Cl1 F2 Na1 Sn1 (P2_1/m, No. 11) by r2SCANh -> computed lowest direct bandgap 4.745 eV
Br6 Cl1 Cu3 I2 (C2/m, No. 12), at the lattice parameters of Ag3I2ClBr6 by hybrid DFT (HSE06) -> computed lowest direct bandgap 0.751 eV
S3 W1 (Pbcn, No. 60), at a pressure of 0.5 GPa by DD-r2SCANH -> computed lowest direct bandgap 1.287 eV
C1 K1 N1 (R3m, No. 160), at a pressure of 10 GPa by hybrid DFT (HSE06) -> computed lowest direct bandgap 7.331 eV, orientationally averaged effective hole mass (harmonic average) 3.195 m₀
Au1 Bi1 Te1 (C2/c, No. 15), ε_biax = +1.6% in the (001) plane by hybrid DFT (HSE06) -> computed lowest direct bandgap 0.824 eV, total energy per atom referenced to zero strain 2.705 meV per atom, average in-plane stress (tensile positive) 0.906 GPa
Al2 S1 Se2 (Cc, No. 9), -0.5% uniaxial deformation along [001] by DD-RSH-CAM -> computed lowest direct bandgap 4.199 eV
S2 Se1 Te1 Zn4 (P3m1, No. 156), -2% uniaxial deformation along [0001] by DFT (r2SCAN) -> computed lowest direct bandgap 0.896 eV
Bi2 S1 Sb2 Te5 (P2/m, No. 10), ε_biax = +1% in the (001) plane by DFT (r2SCAN) -> computed lowest direct bandgap 0.246 eV
Rb1 Sc5 Te8 (C2/m, No. 12) by hybrid DFT (HSE06) -> computed lowest direct bandgap 1.300 eV
CdHgZn3Te5 (R3m) by DFT (PBEsol) -> computed lowest direct bandgap 0.320 eV
HgMoO4 (C2/c) by hybrid DFT (HSE06) -> computed lowest direct bandgap 3.769 eV
chalcopyrite MgSiAs2 (I-42d), +0.75% shear strain between [100] and [001] by hybrid DFT (HSE06) -> computed lowest direct bandgap 1.839 eV, median optical excitation energy 5.077 eV, total energy per atom referenced to zero strain 0.194 meV per atom, stress in shear 0.354 GPa; vs experiment: unstrained MgSiAs2 (I-42d): optical gap 1.83 eV (at an unstated temperature)